Computed values

| Formula | Symmetry | System | Functional | Remark | Result | expt. |
|---|---|---|---|---|---|---|
| CsBa4LaSi6 | Pmmn | - | r2SCAN+rVV10 | - | computed band gap 0.00 eV | - |
| CaCu3Ti2Ta2O12 | Pn-3, cubic | V_O⁰ center, under oxygen-rich conditions | r2SCAN | - | E_f 4.77 eV | - |
| SrLaSbS4 | Pnma, orthorhombic | - | r2SCAN+rVV10 | - | formation energy from the elements -1.74 eV atom⁻¹ | - |
| La2Hf3O9 | P-3c1, trigonal | - | HSE06 | - | computed band gap 5.69 eV | - |
| ZnBe3Te4 | Pmn21 | - | r2SCAN | - | V/N 24.0 Å³/atom | - |
| (1 1 0) Pd2SiSe4 surface | I4/m, tetragonal | slab: large | the study of adsorption in HSE06+D4 (starting from r2SCAN's structures) | - | CO adsorption energy (HSE06+D4) -1.34 eV | - |
| SrZn7Sc16O32 | P-43m, cubic | - | r2SCANh | - | V/N 12.1 Å³/atom | - |
| NaSbSe2 | C2/c, monoclinic | - | r2SCAN+rVV10 | - | V/N 26.5 Å³/atom | - |
| (1 0 0) Sc7Al9O24 surface | Cm, monoclinic | - | r2SCAN | - | γ_surf 1.81 J m-2 | - |
| NbSi2N4 | P63/mmc, hexagonal | - | r2SCAN | - | largest atom-resolved magnetic moment 0.37 μ_B; saturation magnetisation μ_0M_s 0.00 T; energy advantage of parallel spin alignment over the best alternative arrangement -4.4 meV per magnetic atom | - |
| Re2B3 | R-3m | - | r2SCAN | - | formation energy from the elements -0.28 eV atom⁻¹ | - |
| GaAsO4 | Cmcm | (001) surface | r2SCAN | - | γ_surf 0.80 J m-2 | - |
| wurtzite beryllium selenide | P63mc, hexagonal | - | HSE06 | - | computed band gap 4.09 eV | BeSe (F-43m): band gap 4.2 eV |
| Ta2MnAl3 | P63/mmc | - | r2SCAN | - | magnetic moment per atom 0.00 μB per atom | - |
| PbS3 | P-421m, tetragonal | - | r2SCAN+rVV10 | - | V/N 22.0 Å³/atom | - |
| LiNdS2 | R-3m | - | r2SCAN+rVV10 | - | density 4.09 g/cc; energy above the lowest-energy combination of other phases 29 meV/atom | - |
| KYHfTiO6 | P21/c, monoclinic | - | r2SCAN+rVV10 | - | computed band gap 3.32 eV | - |
| Ba2(BO3)I | P-3m1 | - | r2SCAN+rVV10 | - | bulk modulus 41 GPa | - |
| BiSc3(BO3)4 | R-3, rhombohedral | - | r2SCAN | - | electron polaron level depth (E_CBM − ε_pol) 1.61 eV; self-trapping energy of the electron polaron 0.57 eV; electron self-trapping energy at a metal or metalloid site 0.57 eV | - |
| ordered CdTe0.5Se0.5 | R3m, rhombohedral | - | r2SCAN+rVV10 | - | computed band gap 0.62 eV | - |
| vanadium disulfide | R-3m, rhombohedral | scheme: MBD-FI, parts: layers | HSE06+TS (on r2SCAN+rVV10's structures) | - | HSE06+TS exfoliation energy 17.7 meV Å⁻² | - |
| Sr2Th3Hf5N10 | C2/m, monoclinic | - | PBEsol | - | bulk modulus 203 GPa | - |
| Mn3V2O8 | P4332 | - | r2SCAN+U | - | V/N 11.9 Å³/atom | Mn3V2O8 (Cmce): volume 11.96 Å³/atom (153 K, diffraction) |
| BeTi16V7O40 | P1, triclinic | - | r2SCAN+U | - | largest atom-resolved magnetic moment 2.02 μ_B; saturation magnetisation μ_0M_s 0.05 T; energy advantage of parallel spin alignment over the best alternative arrangement -2 meV per magnetic atom | - |
| LiNi8Ga3O16 | Pm, monoclinic | - | r2SCAN | - | largest atom-resolved magnetic moment 1.68 μ_B; saturation magnetisation μ_0M_s 0.26 T; absolute DOS spin polarization at E_F 100 %; energy advantage of parallel spin alignment over the best alternative arrangement -96 meV per magnetic atom | - |
| Pb2ZrO4 | P42/mbc | - | r2SCAN | - | density 7.39 g/cc; energy above the lowest-energy combination of other phases 25 meV/atom; energy of cohesion 5.53 eV atom⁻¹ | - |
| FeNiAl2 | Fm-3m, cubic | - | r2SCAN | - | formation energy from the elements -0.45 eV atom⁻¹ | AlFe0.5Ni0.5 (alloy, Pm-3m): formation enthalpy -89 kJ/mol (high-temperature direct synthesis calorimetry) |
| CuMg30BSe32 | P-43m | - | HSEsol | - | computed band gap 2.38 eV | - |
| ordered Cs0.5Rb0.5Ni6In7 | P2/m, monoclinic | - | r2SCAN+rVV10 | - | elongation ratio of the Wulff shape 1.01; flatness of the Wulff polyhedron 9.03; surface area fraction of the dominant form on the equilibrium crystal shape 83 %; average surface energy γ_avg of the Wulff particle 0.30 J m-2; Wadell sphericity of the Wulff polyhedron 0.46 | - |
| Sc2ZrN | P63/mmc, hexagonal | - | r2SCAN | - | density 4.55 g/cc; energy above the lowest-energy combination of other phases 75 meV/atom; energy of cohesion 5.67 eV atom⁻¹; D(E_F) 0.54 per eV per atom | - |
| (1 1 2) Y4Al4O11 surface | P1, triclinic | - | r2SCAN | may be polar | γ_surf 1.57 J m-2 | - |
| Ba3Pd2 | P63/mmc | - | r2SCAN | - | V/N 41.0 Å³/atom | - |